Simulation summary

Ga2AlPAs2 (Imm2)
functional: PET-OMAD-S (machine-learned potential)
bulk elastic modulus: 70 GPa

2H-TaS2 (P63/mmc), sheet, 2 layers
functional: PBE+D3(BJ)
mean nearest-neighbor separation: 2.468 angstrom
separation of the outermost nuclei along the surface normal: 9.032 angstrom
mean interlayer distance: 5.891 angstrom

vaesite (NiS2), Se dopant on a S site, Se doping level: 12.5%
functional: DFT-r2SCAN
electronic density of states near the Fermi level (within about 0.4 eV): 0.729 states/eV per atom

MoSi3C4(11-20) slab (P3m1, No. 156), thickness t = 6.2 Å
functional: revPBE
remark: doubtful: it includes the strain energy of another functional's geometry
γ_surf: 2.23 J m⁻²

ordered Ge0.375Si0.625 (R3m, No. 160), Al dopant on a Ge site (site 2 of 3), 1 of 12 replaced
functional: DFT-PBEsol
substitution energy E_sub: 0.76 eV

CSi3 (P-4m2, No. 115), neutral vacancy on the C sublattice, supercell of 32 atoms
functional: DFT-PBEsol
electronic density of states near the Fermi level (within about 0.4 eV): 0.255 states/eV per atom

InP
functional: DFT (LDA)
calculated bandgap: 0.63 eV
experimental value: band gap = 1.35 eV (cubic (-43m))

ordered Hf0.2Zr0.8N (I4/m, No. 87), neutral vacancy on the Zr sublattice, supercell of 30 atoms
functional: DFT-PBEsol
electronic density of states near the Fermi level (within about 0.4 eV): 0.262 states/eV per atom

TiSnS2Se2 (C2/m, No. 12), 2D sheet, thickness of 2 layers
functional: DFT-r2SCAN
electronic density of states near the Fermi level (within about 0.2 eV): 0.190 states/eV per atom

CaBe2Ge2(100) slab (P4/nmm, No. 129), thickness t = 8.1 Å
functional: DFT (LDA)
remark: doubtful: the k-mesh, or the interpolation on it, may be too coarse
electronic density of states near the Fermi level (within about 0.2 eV): 0.286 states/eV per atom

InLiO (P4/mmm, No. 123)
functional: DFT-PBEsol
lattice parameter a: 2.983 angstrom
cell parameter along the c axis: 4.461 angstrom

SrPbGe2O6 (P4/mmm, No. 123)
functional: DFT-PBEsol
lattice parameter a: 5.413 angstrom
cell parameter along the c axis: 3.833 angstrom
D_calc: 7.927 g/cm^3
mean nearest-neighbor separation: 2.071 angstrom
mean interatomic distance between germanium and its 6 nearest neighbouring atoms: 1.915 angstrom

NiGe(010) slab (Pmmn, No. 59), thickness t = 5.0 Å
functional: DFT-PBEsol
electronic density of states near the Fermi level (within about 0.2 eV): 0.423 states/eV per atom

InAl4P3As2 (R3m), neutral Al vacancy (site 1 of 4), 40-atom cell, from the pure elements
functional: DFT-PBEsol
remark: doubtful: it includes the strain energy of another functional's geometry
E_f: 4.03 eV

trigonal Te (P3221), under +1% of biaxial strain in the (0001) plane
functional: PBE+D3(BJ)
lattice parameter a: 4.353 angstrom
cell parameter along the c axis: 5.930 angstrom
experimental value: unstrained Te (hexagonal, P3121): a = 4.457, c = 5.927 Å

ordered In1.5Al0.5O3 (R3, No. 146)
functional: DFT-r2SCAN
lattice parameter a: 5.334 angstrom
cell parameter along the c axis: 14.08 angstrom

GaAl2Sb3 (P3m1, No. 156), neutral vacancy on the Al sublattice (site 2 of 2), 24-atom supercell, referenced to the pure elements
functional: LAK
remark: doubtful: it includes the strain energy of another functional's geometry
E_f: 2.43 eV

LiCoAs (P4/nmm, No. 129), neutral As-on-Li antisite, 24-atom supercell, referenced to the pure elements
functional: WC
remark: doubtful: it includes the strain energy of another functional's geometry
E_f: 1.81 eV

InAlAsP(11-20) slab (P3m1, No. 156), thickness t = 6.2 Å
functional: HSE06@PBE
calculated lowest direct band-gap energy E_dir: 2.119 eV

Cd3Zn2S3Se2 (R3m)
functional: PET-OMAD-S (machine-learned potential)
remark: without LO-TO splitting
highest-frequency Γ mode without LO–TO splitting: 325 cm⁻¹

SiP2 (Pbam, No. 55), 2D sheet, thickness of 2 layers
functional: rev-vdW-DF2
electron affinity: 4.35 eV

monoclinic InSe (C2/m), sheet, 3 layers
functional: rev-vdW-DF2
electron affinity: 4.33 eV
experimental value: InSe (layered, R3m): electron affinity = 4.45 eV (few layers)

Ge7S2SeTe4 (Cm, No. 8), neutral vacancy on the Ge sublattice (site 6 of 7), supercell of 42 atoms
functional: DFT-PBE
mean outward displacement of first-shell atoms from the defect site: 0.080 angstrom
largest displacement of a host atom: 0.413 angstrom

PdTe2 (Pa-3, No. 205), As dopant on a Te site, 1 of 16 replaced
functional: r2SCAN+rVV10
remark: doubtful: it includes the strain energy of another functional's geometry
substitution energy E_sub: 0.26 eV